Task: estimate the DFT-PBEsol result for ZrCo<sub>4</sub>P<sub>2</sub> (001) [P4<sub>2</sub>/mnm, tetragonal] (film 5.2 angstroms in thickness).
Answer: work function φ 4.53 eV

Q: What does DFT-r2SCAN give for a thin (10-10)-oriented layer of Ti<sub>6</sub>SnSb<sub>2</sub> (with a thickness of about 12 Å, orientation given in the ordered crystal's own axes)?
A: The work function φ is 3.93 eV.

Q: What does r²SCAN+D3(BJ) give for TiCuAl<sub>2</sub> (11-20) [R-3m, rhombohedral] (film 5.6 angstroms in thickness)?
A: The work function φ is 3.91 eV.

Task: estimate the DFT-r2SCAN result for the (001) surface of Hf2NiC [Cmcm] (5.1 Å film).
Answer: work function φ 3.81 eV

Task: estimate the DFT-r2SCAN result for a thin (111)-oriented layer of Ag<sub>3</sub>ZnIn<sub>8</sub> (≈11-Å-thick layer).
Answer: work function φ 4.10 eV

Q: What does DFT (LDA) give for TaVB<sub>4</sub> (11-20) [P6/mmm, hexagonal] (film 9.1 angstroms in thickness)?
A: The work function φ is 5.23 eV.

Q: What does DFT-r2SCAN give for MnP-type iridium monosilicide (010) (film 6.5 angstroms in thickness)?
A: The work function φ is 4.85 eV.
Experimentally, IrSi (Pnma) has a work function of 5.08 eV (photoemission in UHV).

Task: estimate the DFT-HSE06 result for the (010) surface of La2Mn2CGe2 [C2/m] (4.1 Å film) (remark: doubtful).
Answer: work function φ 2.99 eV

Q: What does vdW-DF3-opt2 give for a sheet of SnGeSe3 [P-31m] (2 layers)?
A: The work function φ is 5.26 eV.

Q: What does DFT-PBEsol give for Ce<sub>2</sub>O<sub>2</sub>S (11-20) [P-3m1, trigonal] (film 5.9 angstroms in thickness)?
A: The work function φ is 2.27 eV.

Q: What does r²SCAN+rVV10 give for a sheet of Nb3VTe8 (remark: not the ground state; doubtful)?
A: The work function φ is 4.84 eV.

Q: What does DFT-PBEsol give for Nb<sub>2</sub>Ni<sub>7</sub> (001) [C2/m, monoclinic] (film 11.7 angstroms in thickness)?
A: The work function φ is 5.19 eV.

Task: estimate the DFT (LDA) result for RuAl<sub>2</sub> (001) [Fddd, orthorhombic] (film 4.4 angstroms in thickness).
Answer: work function φ 4.57 eV

Task: estimate the DFT-r2SCAN result for the (10-10) surface of HfCoAl [P-62m] (11.8 Å film).
Answer: work function φ 4.09 eV

Task: estimate the DFT-PBEsol result for O3-LiMoO<sub>2</sub> (10-10) (film 8.0 angstroms in thickness).
Answer: work function φ 3.85 eV

Q: What does optB88-vdW give for Ti<sub>4</sub>RhAg (110) [P4/mmm, tetragonal] (film 4.2 angstroms in thickness)?
A: The work function φ is 3.65 eV.

Q: What does HISS+SOC give for HfCuGe<sub>2</sub> (100) [P4/nmm, tetragonal] (film 9.4 angstroms in thickness)?
A: The work function φ is 4.52 eV.

Q: What does DFT-r2SCAN give for the (11-20) surface of LaIrGe [P63/mmc] (8.5 Å film)?
A: The work function φ is 3.75 eV.

Q: What does vdW-DF2 give for the (11-20) surface of PdNi3 [R-3m] (7.7 Å film)?
A: The work function φ is 5.07 eV.

Task: estimate the DFT-r2SCAN result for the (0001) surface of Sc4Pt2Ag [R-3m] (7.4 Å film).
Answer: work function φ 2.75 eV

Q: What does DFT-PBEsol give for Zr<sub>3</sub>Co<sub>2</sub>PdAl<sub>3</sub> (10-10) [P-62m, hexagonal] (film 18.0 angstroms in thickness)?
A: The work function φ is 3.83 eV.

Task: estimate the DFT-r2SCAN result for Ti<sub>2</sub>CAs (11-20) [R-3m, rhombohedral] (film 4.8 angstroms in thickness).
Answer: work function φ 4.44 eV

Task: estimate the DFT-r2SCAN result for SrPtAuSn<sub>2</sub> (100) [P4/nmm, tetragonal] (film 4.7 angstroms in thickness).
Answer: work function φ 3.56 eV

Q: What does DFT-PBEsol give for PrAlGe (110) [I4<sub>1</sub>md, tetragonal] (film 4.4 angstroms in thickness)?
A: The work function φ is 3.48 eV.

Task: estimate the DFT-PBEsol result for the (10-10) surface of In (indium) [P6<sub>3</sub>/m, hexagonal] (film 10.1 angstroms in thickness).
Answer: work function φ 3.98 eV
In experiments on In (phase not stated), the work function is 4.12 eV (polycrystal or average over low-index faces).

Q: What does HSE12 give for Nb<sub>6</sub>WPd (100) [I4/mmm, tetragonal] (film 9.2 angstroms in thickness)?
A: The work function φ is 4.34 eV.

Task: estimate the DFT (LDA) result for PdNiIn<sub>3</sub> (10-10) [P-3m1, trigonal] (film 15.4 angstroms in thickness).
Answer: work function φ 4.47 eV

Q: What does PBEsol+SOC give for the (100) surface of Zr2Co2Au [P4/mbm] (3.4 Å film)?
A: The work function φ is 3.85 eV.

Q: What does DFT-r2SCAN give for SrFeB (100) [P4/nmm, tetragonal] (film 5.5 angstroms in thickness) (remark: doubtful)?
A: The work function φ is 2.98 eV.

Q: What does DFT-HSE06 give for WMoC<sub>2</sub> (100) [Imm2, orthorhombic] (film 4.3 angstroms in thickness)?
A: The work function φ is 4.40 eV.

Task: estimate the OFR2 result for Au<sub>2</sub>Pd<sub>3</sub>Sn<sub>2</sub> (001) [C2/m, monoclinic] (film 13.1 angstroms in thickness).
Answer: work function φ 4.54 eV

Q: What does DFT-PBEsol give for a thin (100)-oriented layer of ZrAu<sub>2</sub> (thickness ~7 Å, Ag replacing the outermost Au atoms)?
A: The work function φ is 3.91 eV.